DFT results

GaRuMnMg in F4̄3m
functional: DFT-r2SCAN
reflectance dip wavelength: 700 nm
reflectivity at the bottom of the spectral dip: 50 %

RuMg₃Sc₂ in P4/mmm
functional: DFT-r2SCAN
bulk modulus B: 60 GPa

chalcopyrite AlCuS₂
functional: DFT-r2SCAN
occupation n_3d per Cu atom: 9.8
copper 3d band centre (filled states only, valence band top at zero): -1.54 eV
occupation n_3p per Al atom: 1.6
occupation n_3p per S atom: 4.8
sulfur 3p band centre (filled states only, valence band top at zero): -4.24 eV

BeRb₃F₅ in I4/mcm
functional: DFT-r2SCAN
occupation n_4p per Rb atom: 6.0
rubidium 4p band centre (filled states only, valence band top at zero): -7.50 eV
occupation n_2p per F atom: 5.7
fluorine 2p band centre (filled states only, valence band top at zero): -1.60 eV

NpP₂O₆F₂ in C2/m
functional: r²SCAN+rVV10
occupation n_2p per O atom: 4.9
oxygen 2p band centre (filled states only, valence band top at zero): -4.03 eV
occupation n_2p per F atom: 5.5
fluorine 2p band centre (filled states only, valence band top at zero): -6.36 eV

C₁₄H₁₄ClN₃O in P1̄
functional: r²SCAN+rVV10
energy above the hull (EAH): 205 meV atom⁻¹
cohesive energy of the solid: 4.95 eV/atom
density: 1.39 g/cm3

MnHoO₃ in P6₃cm
functional: r²SCAN+U
average volume per atom: 12.3 Å³/atom
measured: volume 12.43 Å³/atom (diffraction)

orthorhombic CrBiO₃
functional: r²SCAN+U
rigidity modulus: 87.7 GPa
elastic modulus: 228 GPa
lateral contraction ratio ν: 0.30
density: 8.80 g/cm3
bulk modulus: 190 GPa
A^U: 0.16
measured: CrBiO3 (perovskite, C2/c): density 8.715 g/cm³ (from unit-cell volume)

RhFe₃ in Immm
functional: DFT-r2SCAN
average Bader charge of Fe: 0.27 e
average Bader charge of Rh: -0.80 e

InNi₂Y₄Si₄ in C2/m
functional: DFT-r2SCAN
average Bader charge of Y: 1.60 e
average Bader charge of Ni: -0.78 e
average Bader charge of In: -0.65 e
average Bader charge of Si: -1.04 e

Sr₃Si₂ in P4/mbm
functional: DFT-r2SCAN
smallest silicon–silicon separation d_min: 2.40 angstrom
minimum Sr–Si interatomic distance: 3.31 angstrom

Hg₃Ac₂O₆ in C2/m
functional: DFT-HSE06
calculated bandgap energy: 3.77 eV